First-principles data

[DFT-PBEsol] cubic GeTe [Fm-3m]: cell length a = 5.899 Å, mass density = 6.478 g/cc, mean nearest-neighbor separation = 2.950 Å, mean Ge–neighbor distance (6 nearest neighbors) = 2.950 Å; vs expt.: a = 6.01 Å (β, rock-salt, high-temperature phase, stable above 630-700 K), density = 6.19 g/cm³ (β, cubic)
[DFT-PBEsol] GaAlPSb [P3m1]: cell length a = 4.087 Å, unit cell dimension c = 6.778 Å, mass density = 4.224 g/cc, mean nearest-neighbor separation = 2.450 Å, shortest nearest-neighbor distance = 2.375 Å
[DFT-PBEsol] Al6As2PSb3 [P31m, #157], gallium-for-aluminum substitution (next to 1 As and 3 Sb), sublattice concentration 1/18: cell length a = 7.187 Å, unit cell dimension c = 6.839 Å, mean dopant–neighbour distance over the 4 closest atoms = 2.558 Å, volumetric strain based on volume per atom = -0.144 %
[DFT-PBE] ScNbSi2 [Pmn2_1, #31]: cell length a = 3.686 Å, b lattice parameter = 6.951 Å, unit cell dimension c = 5.172 Å, mass density = 4.862 g/cc, mean nearest-neighbor separation = 2.540 Å, shortest nearest-neighbor distance = 2.424 Å
[PBE+D3(BJ)] HfZrS2Se2 [C2/m, #12]: cell length a = 13.40 Å, b lattice parameter = 3.668 Å, unit cell dimension c = 6.351 Å, mass density = 5.894 g/cc, mean nearest-neighbor separation = 2.591 Å, conventional-cell β = 117.4 deg
[DFT-PBEsol] HfZrN2 [P4/mmm, #123], lead-for-zirconium substitution, 25% Pb doping, +1% biaxial strain in the (001) plane: cell length a = 3.232 Å, unit cell dimension c = 4.628 Å, mean dopant–neighbour distance over the 6 closest atoms = 2.417 Å, volumetric strain based on volume per atom = 2.492 %
[DFT-PBE] In2AsSb [Pmn21]: cell length a = 4.542 Å, b lattice parameter = 9.099 Å, unit cell dimension c = 6.380 Å, mass density = 5.370 g/cc, mean nearest-neighbor separation = 2.725 Å, mean As–neighbor distance (4 nearest neighbors) = 2.704 Å
[DFT-PBEsol] Ti2IrCo2Al [Amm2, #38]: cell length a = 3.860 Å, b lattice parameter = 3.763 Å, unit cell dimension c = 10.84 Å, mass density = 9.130 g/cc, mean nearest-neighbor separation = 2.522 Å, shortest nearest-neighbor distance = 2.491 Å
[DFT (r2SCAN)] SiC [P-6m2, #187]: cell length a = 3.070 Å, unit cell dimension c = 5.358 Å, mass density = 3.045 g/cc, mean nearest-neighbor separation = 1.768 Å, mean C–neighbor distance (4 nearest neighbors) = 1.831 Å; vs expt.: SiC (4-layer polytype, P63mc): density = 3.2 g/cm³ (ceramic, sintered, mixed 4H/6H, powder with 1.69 wt% O)
[DFT-PBEsol] HfZr3Ti2N6 [Cm, #8]: cell length a = 10.39 Å, b lattice parameter = 3.144 Å, unit cell dimension c = 8.887 Å
[DFT-PBE] VInB2O6 [R-3, #148], tin-for-vanadium substitution, sublattice concentration 1/4: cell length a = 4.809 Å, unit cell dimension c = 15.38 Å, mean dopant–neighbour distance over the 6 closest atoms = 2.086 Å, volumetric strain based on volume per atom = 2.441 %
[rev-vdW-DF2] GeSb2Se4 [R3m], As substituting for Se (next to 6 Sb), 1 in 16: cell length a = 4.009 Å, unit cell dimension c = 38.84 Å, mean dopant–neighbour distance over the 6 closest atoms = 2.934 Å, volumetric strain based on volume per atom = -1.204 %
[DFT-PBEsol] CrOCl, iron-for-chromium substitution in a sheet, sublattice concentration 1/8: cell length a = 3.176 Å, b lattice parameter = 3.810 Å, thickness between the outermost atoms = 5.118 Å, mean dopant–neighbour distance over the 4 closest atoms = 2.081 Å, change in the in-plane area per atom = -0.106 %
[DFT-PBE] In, (111) film, about 8 Å thick: cell length a = 5.391 Å, mean nearest-neighbor separation = 3.168 Å, thickness between the outermost atoms = 6.341 Å
[DFT-PBEsol] GeSi9 [P1, #1]: cell length a = 3.864 Å, b lattice parameter = 3.864 Å, unit cell dimension c = 15.91 Å
[DFT-PBEsol] NiCu [P-6m2] (remark: doubtful): cell length a = 2.471 Å, unit cell dimension c = 20.46 Å
[DFT-PBEsol] cubic SrF2 [Fm-3m, #225]: cell length a = 5.758 Å; vs expt.: a = 5.8 Å
[DFT (r2SCAN)] HfNi3 [R-3m, #166]: cell length a = 5.233 Å, unit cell dimension c = 19.09 Å, mass density = 11.70 g/cc, mean nearest-neighbor separation = 2.512 Å, shortest nearest-neighbor distance = 2.436 Å
[DFT-PBE] zinc-blende BeS [F-43m]: cell length a = 4.885 Å, mass density = 2.340 g/cc, mean nearest-neighbor separation = 2.115 Å, mean S–neighbor distance (4 nearest neighbors) = 2.115 Å; vs expt.: a = 4.86 Å (sphalerite, powder), density = 2.36 g/cm³ (ZnS type)
[DFT-PBE] MnFePtGa [F-43m, #216]: cell length a = 5.989 Å, mass density = 11.61 g/cc, mean nearest-neighbor separation = 2.593 Å, shortest nearest-neighbor distance = 2.593 Å
[DFT (r2SCAN)] SiO2 [C2, #5], nitrogen-for-oxygen substitution (site 5 of 5), with 6.25% nitrogen: cell length a = 6.858 Å, b lattice parameter = 7.606 Å, unit cell dimension c = 6.837 Å, mean dopant–neighbour distance over the 2 closest atoms = 1.680 Å, volumetric strain based on volume per atom = 1.360 %
[DFT-PBE] LiBGeO4 [I-4, #82]: cell length a = 4.552 Å, unit cell dimension c = 6.990 Å, mass density = 3.540 g/cc, mean nearest-neighbor separation = 1.602 Å, shortest nearest-neighbor distance = 1.484 Å; vs expt.: a = 4.508 Å (powder XRD)
[DFT-PBE] ZnAl6SiN8 [Pm, #6]: cell length a = 5.024 Å, b lattice parameter = 6.296 Å, unit cell dimension c = 5.386 Å
[DFT-PBE] SrPbTe2 [R-3m, #166]: cell length a = 4.707 Å, unit cell dimension c = 23.12 Å, mass density = 6.178 g/cc, mean nearest-neighbor separation = 3.321 Å, shortest nearest-neighbor distance = 3.310 Å
[DFT (r2SCAN)] Rb2Pd3Se4 [Fddd, #70]: cell length a = 6.402 Å, b lattice parameter = 11.17 Å, unit cell dimension c = 27.60 Å; vs expt.: a = 6.353, b = 11.076, c = 27.092 Å (powder X-ray diffraction, on the paper's own axes)
[DFT-PBEsol] In4GaAs5 [Cm, #8]: cell length a = 7.358 Å, b lattice parameter = 4.248 Å, unit cell dimension c = 17.52 Å
[PBE+D3(BJ)] HfSe2 [P-3m1, #164], zirconium-for-hafnium substitution, doped at 1 in 9, biaxially strained by -1.5% in the (0001) plane: cell length a = 3.660 Å, unit cell dimension c = 6.111 Å, mean dopant–neighbour distance over the 6 closest atoms = 2.673 Å, volumetric strain based on volume per atom = -0.040 %
[DFT (r2SCAN)] Ta4NbC5 [R-3m, #166], boron-for-carbon substitution (site 2 of 3), with 6.67% boron: cell length a = 3.167 Å, unit cell dimension c = 38.80 Å, volumetric strain based on volume per atom = 0.540 %
[DFT (LDA)] chalcopyrite CuGaSe2 [I-42d], Pb substituting for Ga, 1 in 8: cell length a = 5.560 Å, unit cell dimension c = 11.15 Å, mean dopant–neighbour distance over the 4 closest atoms = 2.736 Å, volumetric strain based on volume per atom = 2.686 %
[DFT-PBEsol] β-Ge3N4 [P63/m], S substituting for N (site 2 of 2), 1 in 16: cell length a = 8.219 Å, unit cell dimension c = 3.128 Å, mean dopant–neighbour distance over the 3 closest atoms = 2.251 Å, volumetric strain based on volume per atom = 5.544 %
[PBE+D3(BJ)] BiSbSe3 [R3m, #160]: cell length a = 4.085 Å, unit cell dimension c = 28.23 Å, mass density = 6.932 g/cc, mean nearest-neighbor separation = 2.865 Å, mean interlayer distance = 9.409 Å
[DFT-PBE] Ti2NbTa2C5 [C2/m], B substituting for C (next to 1 Nb, 2 Ta and 3 Ti), 10% B: cell length a = 10.41 Å, b lattice parameter = 3.144 Å, unit cell dimension c = 7.682 Å, mean dopant–neighbour distance over the 6 closest atoms = 2.239 Å, volumetric strain based on volume per atom = 0.887 %